Task: estimate the GGA-PBE result for alpha-CsSnI3.
Answer: formation enthalpy -1.1 eV/atom

Q: What does LAK give for CaPt3O6 (Cmmm) (remark: doubtful: it includes the strain energy of another functional's geometry)?
A: The formation enthalpy is -1.4 eV/atom.

Task: estimate the MS2 result for CsCl-type LaMg.
Answer: atomic volume 31 Å³/atom
In experiments on LaMg (Pm-3m), the volume is 31.17 Å³/atom (diffraction).

Task: estimate the r2SCAN+rVV10 result for HfSi3C2Ge2 (P3m1).
Answer: theoretical density 6.001 g/cc, mean distance to the closest neighbouring atom 2.101 Å, a 3.208 Å, unit-cell edge length c 13.42 Å and average Hf-site bond length (first coordination sphere) 2.213 Å

Task: estimate the r²SCAN result for Ag6GaSb (Pmm2) (ε_[100] = -1.5%, uniaxial).
Answer: a 4.657 Å, unit-cell parameter b 6.131 Å, unit-cell edge length c 5.094 Å, theoretical density 9.577 g/cc, mean distance to the closest neighbouring atom 2.878 Å and shortest center-to-vertex distance in the Ag coordination polyhedron 2.848 Å

Q: What does MACE-MPA-0 (machine-learned potential) give for MgCdZn2O4 (Pm) (remark: without LO-TO splitting)?
A: The highest Γ-point phonon frequency is 559 1/cm.

Task: estimate the PET-MAD-S 1.6 (machine-learned potential) result for Si2Bi2O (I4/mmm) (at 2 GPa).
Answer: atomic volume 29 Å³/atom

Task: estimate the PET-OMat-S (machine-learned potential) result for ZrMo3Fe3Si6 (Cmm2) (remark: not the ground state).
Answer: frequency of the lowest Γ-point optical mode (negative values denote imaginary frequencies) 94.43 1/cm

Q: What does LDA+U give for TiSiO4 (Cmmm) (remark: without LO-TO splitting)?
A: The highest Γ-point phonon frequency is 871 1/cm.

Q: What does GGA-PBE give for MnSiCO (Cm) (biaxially strained by +0.75% in the (001) plane)?
A: The magnetic moment is 0.0 μ_B/atom.

Q: What does optB88-vdW give for ordered In0.5Al0.5Sb (Cm)?
A: The average electron effective mass is 0.04 m₀.

Q: What does GGA-PBEsol give for VMoC2 (R-3m)?
A: The formation enthalpy is -0.2 eV/atom.

Q: What does PBEsol+SOC give for SnGeSi (C2/m) (biaxially strained by -0.5% in the (001) plane)?
A: The calculated E_gap is 0.0 eV.

Task: estimate the GW (G₀W₀@PBE) result for SnGe2SiO8 (C2) (+3% biaxial strain in the (100) plane).
Answer: calculated E_gap 5.5 eV

Q: What does PET-OMAD-S (machine-learned potential) give for Ta6PbSn (Pm-3)?
A: The atomic volume is 18 Å³/atom.

Q: What does CHGNet 0.3.0 (machine-learned potential) give for hcp Co (P63/mmc)?
A: The frequency of the lowest Γ-point optical mode (negative values denote imaginary frequencies) is 101.0 1/cm.

Task: estimate the SevenNet-l3i5 (machine-learned potential) result for wurtzite CuCl (P63mc) (+1% biaxial strain in the (0001) plane, other dimensions held).
Answer: frequency of the lowest Γ-point optical mode (negative values denote imaginary frequencies) 33.10 1/cm

Q: What does LAK give for SnSi6C7 (R3m)?
A: The orientationally averaged effective hole mass (harmonic average) is 0.634 m₀.

Q: What does SevenNet-0 (machine-learned potential) give for In4SbAs2P (P-42m) (-3% biaxial strain in the (110) plane)?
A: The strain energy Es is 10.57 meV/atom and the direction-averaged in-plane stress σip (positive for tension) is -1.861 GPa.

Task: estimate the GGA-PBEsol result for Na (Im-3m).
Answer: N(E) within ~0.2 eV of EF 0.458 states/eV per atom, average vF 10.71 10⁵ m/s, Hill-averaged shear modulus GH 2.81 GPa, VRH-averaged elastic modulus E 7.54 GPa, elastic stiffness coefficient c11 8.82 GPa and elastic stiffness coefficient c12 7.37 GPa
In experiments on Na (Im-3m), the shear modulus is 2.52 GPa (bcc), the Young's modulus is 6.8 GPa (bcc, 298 K), the C11 is 7.39 GPa (bcc, single crystal) and the C12 is 6.2 GPa (bcc, 298 K).

Q: What does GFN1-xTB (tight binding) give for rock salt SiC (Fm-3m)?
A: The energy relative to the R-3m phase is 212.2 meV/atom.

Task: estimate the PBE+U result for Cu2CoNi9O16 (P-4m2).
Answer: largest single-site spin moment (m_max) 3.000 μ_B

Q: What does GGA-PBE give for antiperovskite Co4N (ferromagnetic) (remark: doubtful: it includes the strain energy of another functional's geometry)?
A: The formation enthalpy is 0.1 eV/atom.

Task: estimate the DFT-LDA result for ZrGeO4 (Cmmm) (+1% uniaxial strain along [100]).
Answer: atomic volume 11 Å³/atom
Experiment gives unstrained ZrGeO4 (I41/a) a volume of 10.41 Å³/atom (diffraction).